r2SCAN run on ScPt5Ge (space group P4/mmm) finished: formation energy = -0.88 eV/atom
r²SCAN+rVV10 run on trigonal Zr2SbSe6 (space group P-31m) finished: density = 5.46 g/cm³, energy above competing phases = 62 meV/atom, cohesive energy = 4.52 eV/atom, states at Fermi level = 0.32 per eV per atom
r2SCAN run on monoclinic CsAlGeO4 (space group P21), (001) surface plane finished: ionization potential = 5.69 eV
r2SCAN run on orthorhombic Nd2Ni2Al (space group Immm), (001) surface plane, no spin finished: surface energy = 1.03 J/m2
HSE06 run on monoclinic HfS3 (space group P21/m) finished: theoretical least direct gap = 2.03 eV [observed: HfS3 (monoclinic ZrSe3-type, P21/m): smallest direct gap = 2.3 eV (nanostructure, UV-vis-NIR absorption)]
r2SCAN run on tetragonal Mg4Ag11Be (space group I4/mmm) finished: magnetic moment = 0.00 μB/atom
r2SCAN run on LiGdAg2Ir2(SO4)6 (space group Cc) finished: formation energy = -1.45 eV/atom
r²SCAN+U run on monoclinic LiCrV4O12 (space group C2/c) finished: density = 3.89 g/cm³, energy above competing phases = 19 meV/atom
r²SCAN+rVV10 run on cubic ZrTaRu2 (space group Fm-3m), (110) surface plane finished: work function = 4.43 eV
r2SCAN run on monoclinic Li2AgMn2SiTe6 (space group C2) finished: volume = 30.3 Å³/atom
r²SCAN+rVV10 run on monoclinic CoTe3 (space group P21/c), (10-2) surface plane, no spin finished: work function = 4.57 eV
HSE06 run on tetragonal ordered Cd0.8Zn0.2O (space group I4/m) finished: theoretical band gap = 1.10 eV [observed: Cd0.8Zn0.2O (alloy, Fm-3m): optical gap = 2.52 eV (film, Optical gap)]
r²SCAN+rVV10 run on tetragonal CsLiCdSe2 (space group I-4m2) finished: density = 4.86 g/cm³, energy above competing phases = -44 meV/atom, cohesive energy = 3.07 eV/atom
r2SCAN run on monoclinic LiMg2Al2PTe4 (space group Cc) finished: volume = 29.1 Å³/atom
r2SCAN run on hexagonal TaRu2 (space group P63/mmc) finished: formation energy = 0.05 eV/atom
r2SCAN run on arsenopyrite-type OsAsS finished: formation energy = -0.44 eV/atom
r2SCAN run on TaVSi (space group P-62m) finished: largest atomic moment = 1.16 μB, magnetisation = 0.33 T, size of the spin polarisation at Fermi level = 24 %, lead of parallel spins over the best other order = 76.2 meV per magnetic atom
r²SCAN+U+rVV10 run on trigonal Tl2TiF6 (space group P-3m1) finished: density = 6.75 g/cm³, energy above competing phases = -46 meV/atom
r2SCAN run on Cu2Cd5InS8 (space group P2) finished: shear modulus = 17 GPa, Young's modulus = 47 GPa
r2SCAN run on orthorhombic HfSiAs (space group Pnma), (210) surface plane finished: work function = 4.31 eV
r²SCAN+U run on cubic Y2Mn2O7 (space group Fd-3m) finished: theoretical least direct gap = 1.79 eV
r2SCAN run on orthorhombic ordered Ta0.25Nb0.75C (space group Cmmm) finished: volume = 11.2 Å³/atom
r²SCAN+rVV10 run on orthorhombic Sr3Nd8Ni8Sb8Te3 (space group Imm2) (remark: 4f moments left out) finished: magnetic moment = 0.00 μB/atom
HSE06 run on rhombohedral MgAl2SnO6 (space group R3) finished: theoretical least direct gap = 5.65 eV, theoretical band gap with spin-orbit coupling = 5.54 eV